1. NiBr2 in P42/mnm: vdW-DF-C09 (remark: doubtful) volume per atom 20.4 A^3/atom [experimental value: NiBr2 (R-3m): volume 24.21 Å³/atom (diffraction)]